Computed values

With r2SCAN+D3(BJ), we obtain for HfTaSnSe6 (Cm) a lattice parameter along the a axis of 13.99 Å, a b of 3.678 Å, a cell parameter along the c axis of 8.985 Å, a ρ_calc of 7.076 g/cm3, a mean nearest-neighbour (NN) spacing of 2.623 Å and an angle β between the conventional lattice vectors a and c of 104.8 °.
With HSE06, we obtain for Ga2Al4P5As (P3m1) (-4.5% biaxial strain in the (0001) plane) a lattice parameter along the a axis of 3.714 Å, a cell parameter along the c axis of 19.49 Å, a ρ_calc of 3.403 g/cm3, a mean nearest-neighbour (NN) spacing of 2.318 Å, a minimum first-shell distance around Al of 2.311 Å and a maximum first-shell bond length around aluminum of 2.359 Å.
With r²SCAN, we obtain for HfZrNi2Au (Cmmm) (-1% biaxial strain in the (001) plane) a lattice parameter along the a axis of 9.741 Å, a b of 9.760 Å, a cell parameter along the c axis of 3.334 Å, a ρ_calc of 12.24 g/cm3, a mean nearest-neighbour (NN) spacing of 2.549 Å and a minimum first-shell distance around Hf of 2.580 Å.
With r2SCAN+rVV10, we obtain for Ga4BN4As (R3m) (at 4 GPa) a lattice parameter along the a axis of 2.985 Å, a cell parameter along the c axis of 46.56 Å, a ρ_calc of 5.831 g/cm3, a mean nearest-neighbour (NN) spacing of 1.857 Å, a minimum first-shell distance around B of 1.495 Å and a maximum first-shell bond length around boron of 1.495 Å.
With r²SCAN, we obtain for Ti4Mo3 (Cm) (-1% biaxial strain in the (010) plane) a lattice parameter along the a axis of 9.938 Å, a b of 3.198 Å, a cell parameter along the c axis of 7.118 Å, a ρ_calc of 7.126 g/cm3, a mean nearest-neighbour (NN) spacing of 2.649 Å and a minimum first-shell distance around Mo of 2.583 Å.
With r2SCAN+D3(BJ), we obtain for TaCoTe2 (P2_1/c) a lattice parameter along the a axis of 8.161 Å, a b of 6.275 Å, a cell parameter along the c axis of 7.722 Å, a ρ_calc of 9.220 g/cm3, a mean nearest-neighbour (NN) spacing of 2.532 Å and an angle β between the conventional lattice vectors a and c of 115.6 °. In the lab, it shows a = 8.152, b = 6.265, c = 7.795 Å (298 K, powder X-ray diffraction, on the paper's own axes).
With r²SCAN, we obtain for Cs3O4F (I4/mmm) a lattice parameter along the a axis of 4.328 Å, a cell parameter along the c axis of 20.71 Å, a ρ_calc of 4.122 g/cm3, a mean nearest-neighbour (NN) spacing of 2.131 Å, a minimum first-shell distance around O of 1.340 Å and a maximum first-shell bond length around oxygen of 1.340 Å.
Calculations on Mg2Pb5S5Se2 (Cm) (-1% uniaxial strain along [010]) with r²SCAN yield a lattice parameter along the a axis of 18.15 Å, a b of 4.046 Å, a cell parameter along the c axis of 10.11 Å, a ρ_calc of 6.711 g/cm3, a mean nearest-neighbour (NN) spacing of 2.757 Å and a minimum first-shell distance around Se of 2.829 Å.